DFT results

At the PBEsol level, BaIn2 [Imma] shows a near-Fermi-level density of states (DOS, window half-width ≈ 0.4 eV) of 0.327 states/eV per atom, a Voigt–Reuss–Hill shear modulus of 25.33 GPa, a Young's modulus (Voigt–Reuss–Hill average) of 61.62 GPa, a Poisson's ratio ν_H in the Hill approximation of 0.216, a longitudinal sound speed in the polycrystalline material of 3.277 km s⁻¹ and a transverse elastic wave velocity in the polycrystal of 1.971 km s⁻¹.
At the vdW-DF-C09 level, FeHgO [C2/m] (collinear AFM, moments changing sign from one (010) plane to the next) shows a maximum local spin moment of 2.577 μB.
According to evGW0@PBEsol, C18H10Cl2O2S2 [P-1] (at 1 GPa) has a calculated band gap E_g of 2.91 eV. Measurements on C18H10Cl2O2S2 (P-1) at ambient pressure find an optical gap of 2.08 eV (295 K, optical spectroscopy).
According to PBEsol, Sn2Cd3Se2Te3 [C2/m] (lattice parameters set to Sn2Ge3Se2Te3 values) has a near-Fermi-level density of states (DOS, window half-width ≈ 0.2 eV) of 0.162 states/eV per atom.
According to r²SCAN, Zr2Ti4FeAs2 [Amm2] (on the lattice of Hf4Zr2FeAs2) has a ⟨d_NN⟩ of 2.687 angstrom and a mean radius of the first coordination shell around the titanium site of 3.081 angstrom.
At the LDA level, MgSe2 [Pa-3] (on the lattice of MgTe2) shows a calculated minimum direct band gap of 1.284 eV.
According to MVS, BiSeBr [P21/m] (on the lattice of BiSeI) has a threshold energy for strong absorption (10 per micrometer) of 3.244 eV, an optical reflectance for 589 nm light of 20.94 %, an optical constant n at 589 nm of 2.687, an imaginary part of the refractive index at 589 nm of 0.000, an optical constant n at 193 nm of 0.807 and an imaginary part of the refractive index at 193 nm of 2.202.
According to LDA, ZrAgIn [P-62m] has an average volume per atom of 19.4 Å³ per atom.
According to LDA, Zr6NiBi2 [P-62m] has a near-Fermi-level density of states (DOS, window half-width ≈ 0.2 eV) of 0.782 states/eV per atom.
According to r²SCAN+D3(BJ), F [Cmce] (6 GPa) has a calculated band gap E_g of 3.63 eV.
At the r²SCAN level, K2NaYCl6 [R-3] (+3% biaxial strain in (0001), no Poisson relaxation) shows a threshold energy for strong absorption (10 per micrometer) of 5.960 eV, an optical reflectance for 589 nm light of 6.179 %, an optical constant n at 589 nm of 1.662, an imaginary part of the refractive index at 589 nm of 0.000, an optical constant n at 193 nm of 2.085 and an imaginary part of the refractive index at 193 nm of 0.953.
At the rSCAN level, Li2MgSnS4 [I-4] shows a m_h* (harmonic average over directions) of 0.836 m_e.
At the r²SCAN level, CdHg3MgSe5 [Imm2] shows a threshold energy for strong absorption (10 per micrometer) of 1.970 eV, an optical reflectance for 589 nm light of 27.72 %, an optical constant n at 589 nm of 3.099, an imaginary part of the refractive index at 589 nm of 0.591, an optical constant n at 193 nm of 1.959 and an imaginary part of the refractive index at 193 nm of 1.471.
According to TASK, a sheet of WMoO6 has a calculated band gap E_g of 2.10 eV.
According to MS0, AgCdAlTe3 [Cm] (+0.8% isotropic strain within the (001) plane) has a m_e* of 0.11 m_e.
According to r²SCAN+SOC, V2Mn3Al [P4/mmm] (remark: doubtful) has a near-Fermi-level density of states (DOS, window half-width ≈ 0.2 eV) of 0.425 states/eV per atom, a maximum local spin moment of 3.200 μB and a max. abs. orbital moment on a single atom of 0.022 μB.